Calculated properties

* BiAs2S4 (P1): HSE06 + spin-orbit coupling thermopower of the undoped material at 900 K assuming DOS-proportional scattering -220 μV K⁻¹
* CsNbF6 (R-3): r²SCAN (remark: without LO-TO splitting) highest optical phonon frequency at Γ 667 cm-1
* Ba2InGaSe5 (Cmc21), temp. 300 K: r2SCAN+rVV10 κ_ph 0.86 W m-1 K-1, phonon thermal conductivity of the isotopically pure crystal 0.87 W m-1 K-1, phonon thermal conductivity κ_ph in grains of size 100 nm 0.73 W m-1 K-1, lattice thermal diffusivity 0.62 mm²/s, volumetric heat capacity at constant volume 1.40 MJ/(m³ K), heat-capacity-weighted anharmonic linewidth-to-frequency ratio in percent 3.9
* Mg3Nb2O8 (C2/m), temp. 600 K: r²SCAN median mean free path of heat carriers 22 nm, median speed of heat-carrying phonons 3.8 km/s, median phonon lifetime (heat-carrying modes) 5.2 ps
* LaSeF (P63/mmc): r²SCAN square root of the per-axis mean-square displacement (MSD) of La at 0 K 0.035 Å, square root of the per-axis mean-square displacement (MSD) of Se at 0 K 0.043 Å, square root of the per-axis mean-square displacement (MSD) of F at 0 K 0.061 Å
* MgCrF6 (R-3), temp. 600 K: r2SCAN+U 50% quantile of the κ_L-weighted phonon frequency distribution for a 100 nm grain size 85 cm-1, 90% quantile of the κ_L-weighted phonon frequency distribution for a 100 nm grain size 338 cm-1
* Ba3Bi2O6 (I4/mmm): r²SCAN frequency of the most intense Raman mode 292 cm-1, percentage contribution of the strongest mode to the total integrated Raman intensity 57, absolute Raman scattering efficiency of the strongest line 3000 ×10⁻⁹ per cm per sr, Raman efficiency summed over all modes 5300 ×10⁻⁹ per cm per sr, mean ε_∞ 5.70
* In2GeSe4 (C2/m), free carriers (electrons): r2SCAN + spin-orbit coupling (remark: The undoped crystal's own electrons and holes change the coefficient by 10 μV/K or more up to 10¹⁹ per cm³ at 600 K and up to 10²⁰ at 900 K, and the second set's often at heavier doping and lower temperature too. Those values hang on the gap, and on giving electrons and holes the same relaxation time. r2SCAN usually makes a gap too narrow. HSE06 gives these bands a gap of 0.56 eV) Seebeck coefficient α for a doping density of 1e+18/cm³ at room temperature -416 μV K⁻¹, Seebeck coefficient α for a doping density of 1e+19/cm³ at room temperature -236 μV K⁻¹, Seebeck coefficient α for a doping density of 1e+20/cm³ at room temperature -103 μV K⁻¹, Seebeck coefficient α for a doping density of 1e+21/cm³ at room temperature -30 μV K⁻¹
* ZrTiSe4 (P2/m), free carriers (electrons): r2SCAN + spin-orbit coupling (remark: The undoped crystal's own electrons and holes change the coefficient by 10 μV/K or more up to 10²⁰ per cm³ at 300 K, up to 10²⁰ at 600 K and up to 10²¹ at 900 K, and the second set's often at heavier doping and lower temperature too. Those values, of which some even have their sign reversed, hang on the overlap, and on giving electrons and holes the same relaxation time. r2SCAN can close a real gap. HSE06 gives these bands a gap of 0.23 eV) Seebeck coefficient α for a doping density of 1e+18/cm³ at 900 K 22 μV K⁻¹, Seebeck coefficient α for a doping density of 1e+19/cm³ at 900 K 19 μV K⁻¹, Seebeck coefficient α for a doping density of 1e+20/cm³ at 900 K -17 μV K⁻¹, Seebeck coefficient α for a doping density of 1e+21/cm³ at 900 K -133 μV K⁻¹
* Mg2CoF6 (R3), temp. 300 K: r2SCAN+U ω at 50% κ_ph accumulation 62 cm-1, ω at 90% κ_ph accumulation 173 cm-1
* IrP2 (P21/c): r²SCAN percentage change in lattice constant a for a volume change of 1% 0.36, percent change in lattice parameter b per 1% change in volume 0.30, percentage lattice strain Δc/c at 1% volume dilatation 0.31
* ZnS (P3m1): r²SCAN highest phonon frequency ω_max 343 cm-1, maximum ω_LO(Γ) 343 cm-1, first moment of the normalized phonon density of states 213 cm-1, Debye temperature from the mean lattice vibrational frequency 409 K, largest phonon DOS gap 63 cm-1, E_ZPE 39.6 meV/atom [experiment: ZnS (F-43m): Debye temperature = 346 K (from elastic constants, from measured elastic constants); ZnS (phase not stated): zone-centre LO phonon = 349 cm⁻¹ (298 K, Raman scattering)]
* BiCoF5 (C2/c): r2SCAN+U (remark: has imaginary modes; without LO-TO splitting) highest optical phonon frequency at Γ 520 cm-1
* Ba2OSe (P4/nmm), free carriers (electrons): r2SCAN + spin-orbit coupling peak thermoelectric power factor per relaxation time at room temperature 3.3 ×10¹⁰ W/(m K² s), peak thermoelectric power factor per relaxation time at 600 K 9.0 ×10¹⁰ W/(m K² s), peak thermoelectric power factor per relaxation time at 900 K 15 ×10¹⁰ W/(m K² s)
* CsMnO4 (Pnma): r²SCAN band center of the strongest IR absorption 965 cm-1, intensity of the strongest IR band 440 km/mol, IR intensity summed over all modes 1368 km/mol, highest infrared-active longitudinal optical mode frequency 1021 cm-1
* rock-salt LuBi (Fm-3m): r2SCAN+rVV10 (remark: without LO-TO splitting) highest optical phonon frequency at Γ 118 cm-1